Simulation summary

trigonal iron diselenide in P-3m1, trigonal by HSE (remark: not the ground state) => calculated band gap 0.0 eV; vs measured: FeSe2 (Pnnm): band gap = 0.9 eV
orthorhombic Ta<sub>2</sub>NbP<sub>3</sub> in Pmc2<sub>1</sub>, orthorhombic by MACE-MPA-0 (machine-learned potential) => E<sub>f</sub> -0.5 eV atom⁻¹
α-zinc thioaluminate by GGA-PBEsol => VRH shear modulus G 47.40 GPa, polycrystalline Young's modulus (Hill) 121.6 GPa, elastic constant C<sub>11</sub> 130.9 GPa, elastic constant C<sub>12</sub> 74.30 GPa, elastic constant C<sub>44</sub> 66.92 GPa
hexagonal tantalum carbide in P6<sub>3</sub>/mmc, hexagonal, initialized in the wurtzite phase by DFT-LDA => cell volume per atom 13 Å³ per atom; vs measured: TaC (Fm-3m): volume = 11.04 Å³/atom (diffraction)
rhombohedral In<sub>2</sub>GaAlSb<sub>4</sub> in R3m, rhombohedral by SevenNet-0+D3(BJ) (machine-learned potential) => E<sub>f</sub> -0.1 eV atom⁻¹
monoclinic NaAg<sub>4</sub>I<sub>5</sub> in C2/m, monoclinic by GFN1-xTB (tight binding) => reciprocal of the direction-averaged inverse hole effective mass 0.489 mₑ, VRH shear modulus G 15.48 GPa, polycrystalline Young's modulus (Hill) 41.88 GPa
hexagonal titanium monoselenide in P6<sub>3</sub>/mmc, hexagonal, -1.2% isotropic strain within the (0001) plane by rev-vdW-DF2 => cell volume per atom 17 Å³ per atom; vs measured: unstrained TiSe (P63/mmc): volume = 17.06 Å³/atom (diffraction)
monoclinic HfZrTi<sub>2</sub>Ge<sub>4</sub>Si<sub>4</sub> in C2, monoclinic, uniaxially strained by -1.2% along [100] by GGA-PBE => density of states within about 0.4 eV of the Fermi energy 0.331 states/eV per atom
monoclinic AuFeTe<sub>2</sub> in Cm, monoclinic, ε = +4.5% along [100], all other strain components zero by GGA-PBEsol => mean NN distance 2.573 angstrom, minimum first-shell distance around Fe 2.506 angstrom, largest Fe–ligand distance in the first coordination shell 2.603 angstrom
tetragonal HfGe<sub>3</sub>O<sub>8</sub> in I4/mmm, tetragonal, at the lattice parameters of HfZr<sub>3</sub>O<sub>8</sub> by GGA-PBE (remark: doubtful) => density of states within about 0.4 eV of the Fermi energy 0.116 states/eV per atom
delta-H<sub>3</sub>AlO<sub>3</sub> by DFT-LDA (remark: doubtful) => reciprocal of the direction-averaged inverse hole effective mass 2.452 mₑ
Sr2PdO3 in Immm, +1.5% biaxial strain in the (100) plane by GGA-PBE (remark: without LO-TO splitting) => highest-frequency Γ mode without LO–TO splitting 536 1/cm
hexagonal IrCu in P6<sub>3</sub>/mmc, hexagonal by GGA-PBEsol => average Fermi velocity 3.034 10⁵ m/s
D022 tantalum trialuminide by GGA-PBE => cell volume per atom 16 Å³ per atom; vs measured: volume = 15.75 Å³/atom (293 K, diffraction)
tetragonal lanthanum titanium trioxide in I4/mcm, tetragonal by vdW-DF => E<sub>f</sub> -3.5 eV atom⁻¹
macedonite (lead titanate), +1% isotropic strain within the (110) plane by r²SCAN0 => calculated band gap 3.9 eV
orthorhombic Ge<sub>3</sub>Si<sub>5</sub> in Amm2, orthorhombic by PET-OMAD-S (machine-learned potential) => E<sub>f</sub> 0.0 eV atom⁻¹
ZrTiI8 in C2, -1% biaxial strain in the (100) plane by HSE => calculated smallest valence-to-conduction band gap at the same k-point 2.020 eV
orthorhombic PbSrZr<sub>2</sub>O<sub>6</sub> in Amm2, orthorhombic by SevenNet-0+D3(BJ) (machine-learned potential) => lowest q = 0 optical phonon frequency ν<sub>opt</sub> (minus sign if imaginary) -54.15 1/cm
trigonal NaMn<sub>7</sub>O<sub>7</sub>F in P3m1, trigonal, uniaxially strained by +0.8% along [0001] by GGA-PBE (remark: not the ground state) => max. atomic spin moment m<sub>s</sub> 4.005 μB, ΔE vs. the undeformed cell 0.128 meV atom⁻¹, tension-positive uniaxial stress 0.438 GPa
tetragonal TiNb<sub>3</sub>Co<sub>4</sub> in P4/mmm, tetragonal, +2% isotropic strain within the (001) plane by GGA-PBEsol => net magnetization 0.6 μB/atom
Co3As4O6F6 in I-43m by r²SCAN => max. atomic spin moment m<sub>s</sub> 2.730 μB
Na3Cu2F5 in I4/mmm by GGA-PBEsol => D<sub>calc</sub> 3.949 g/cm3, mean NN distance 2.093 angstrom, a-axis lattice constant 3.369 angstrom, c-axis length 21.56 angstrom, average Cu-site bond length (6 nearest neighbors) 2.262 angstrom
L12 Fe3Ni in Pm-3m by WC => net magnetization 1.4 μB/atom